NaSrIn3P4 in P-43m was studied in DFT-PBE, where its lattice constant a equals 6.344 Å. When GaSe (phase not stated) is measured, the ionisation energy is 5.4 eV. Within PBE+D3(BJ), a free-standing 2D crystal of beta-GaSe (thickness of 4 layers) is found to have an ionization energy of 5.22 eV. A (11-20) slab of ordered SnSe0.2Te0.8 in R-3m (6.6 Å slab) was studied in PET-OMat-S (machine-learned potential), where its surface energy equals 0.39 J/m2. When TiCo2Sn (Fm-3m) is measured, the saturation moment per atom is 0.482 μB (L2_1). Heusler TiCo2Sn in Fm-3m was studied in DFT-r2SCAN, where its net moment equals 0.50 μB/atom. When CdIn2O4 (Fd-3m) is measured, the volume is 13.75 Å³/atom (diffraction). cubic spinel CdIn2O4 was studied in DFT-PBE, where its volume equals 14.4 Å³/atom. Experiment gives bulk ScN (rock salt, Fm-3m) a band gap of 1.2 eV (ARPES). Within DFT-PBEsol, a (001) slab of rock salt ScN in Fm-3m (4.5 Å slab) is found to have a calculated band gap of 0.38 eV. Within DFT-PBEsol, a (001) slab of monoclinic InTaO4 (7.8 Å slab) is found to have an electron affinity of 4.04 eV. Within PBE+D3(BJ), a neutral F interstitial in HfTe2 in P-3m1 (27-atom cell) is found to have a largest shift of a host atom of 0.306 Å. Within DFT-PBEsol, the neutral point defect Ag(Ge) in HfAgGe in I4/mmm (30-atom supercell, referenced to the pure elements) is found to have a defect formation energy of 1.88 eV. Within DFT-PBEsol, a (100) slab of TiWO5 in Pmn2_1 (5.7 Å slab) is found to have an ionization energy of 7.05 eV. The point defect Sb(Sn) (next to 2 C) in Sn2Si2CGe3 in Pm (Sb doping level: 25%) was studied in RPBE, where its density of states within about 0.4 eV of the Fermi level equals 0.143 states/eV per atom. Within PET-OMAD-S (machine-learned potential), the neutral point defect V(C) (site 1 of 2) in Pb4C3Ge in P-4m2 (32-atom supercell, referenced to the pure elements) is found to have a defect formation energy of -2.73 eV. Within DFT-PBEsol, Au3In2Ga4 in P-3m1 is found to have a volume of 20.4 Å³/atom. A (10-10)-oriented film of TiS (ca. 8 Å thick, outermost sulfur exchanged for tellurium) was studied in RPBE, where its calculated band gap equals 0.00 eV. Within DFT-PBE, the (010) surface of Hf4CN3 in C2/m (4.8 Å film) is found to have a density of states within about 0.2 eV of the Fermi level of 0.540 states/eV per atom. The neutral point defect Mg(Ga) in MgGa3 in P6_3/mmc (24-atom supercell) was studied in DFT (LDA) (remark: doubtful), where its density of states within about 0.4 eV of the Fermi level equals 0.409 states/eV per atom. Experiment gives Ta2O5 (Amm2) a band gap of 4.0 eV (powder, diffuse reflectance). Ta2O5 in Pmmn was studied in PW91, where its calculated smallest direct gap equals 2.882 eV. ordered ZnS0.2Se0.8 in I-4m2 was studied in Stillinger-Weber (force field), where its lowest optical phonon at the zone centre (negative if imaginary) equals 61.15 cm⁻¹. Ti3CN2 in P2_1/m was studied in DFT-PBE, where its volume equals 9.8 Å³/atom. A neutral Al interstitial in Al2SeS in R3m (28-atom cell) was studied in PBE+D3(BJ), where its largest shift of a host atom equals 2.624 Å. Within MACE-MPA-0+D3(BJ) (machine-learned potential), ordered Mg0.25Zn0.75O in P3m1 is found to have a volume of 12.1 Å³/atom. Within DFT-PBE, a (11-20) slab of Hf4C3N in R-3m (6.5 Å slab) is found to have a density of states within about 0.2 eV of the Fermi level of 0.318 states/eV per atom. The neutral point defect V(Ir) (site 2 of 2) in a sheet of BiIr2NbS8 (36-atom supercell) was studied in PBE0, where its ionization energy equals 6.64 eV. A (111)-oriented film of Mo (approximately 13 Å thick) was studied in DFT-PBE, where its lattice constant a equals 4.471 Å, its mean distance to the nearest neighbour equals 2.619 Å and its height between the outermost atoms equals 11.32 Å. Within rev-vdW-DF2, TiPt2Se6 in P-3m1 (remark: doubtful: the average over energy may be far from the value at the Fermi level itself, and can even change the other way) is found to have a density of states within about 0.4 eV of the Fermi level of 0.286 states/eV per atom. SnGeCSi5 in Amm2 was studied in DFT-r2SCAN (remark: doubtful: it includes the strain energy of another functional's geometry), where its energy of mixing from SnGe2Si5 and SnC2Si5 in the Amm2 structure equals 211.9 meV/atom. HfZr2N3 in P-3m1 was studied in DFT (LDA), where its bulk modulus equals 290 GPa. Within HSE06@PBE, GeC3Si4O16 in C2 is found to have a calculated band gap of 7.18 eV. Experiment gives bulk Cs2HfCl6 (Fm-3m) an optical gap of 5.6 eV (powder, photoluminescence excitation maximum of the intrinsic 375 nm emission). Within HSE06@PBE, a (111) slab of vacancy-ordered double perovskite Cs2HfCl6 (5.9 Å slab) is found to have a calculated smallest direct gap of 5.927 eV. Within revTPSS, the (110) surface of rock-salt LiCl in Fm-3m (14.3 Å film) (remark: doubtful: it includes the strain energy of another functional's geometry) is found to have a surface energy of 0.35 J/m2. The (10-10) surface of NiAs-type MoN in P63/mmc (10.0 Å film) was studied in optB88-vdW (remark: doubtful: it includes the strain energy of another functional's geometry), where its surface energy equals 1.55 J/m2. As measured, InP (F-43m) has a surface energy of 0.86 J/m² (single crystal, (110) face, indentation bend fracture). Within DFT-PBEsol, a (11-20) slab of wurtzite InP in P6_3mc (8.3 Å slab) is found to have a surface energy of 0.62 J/m2.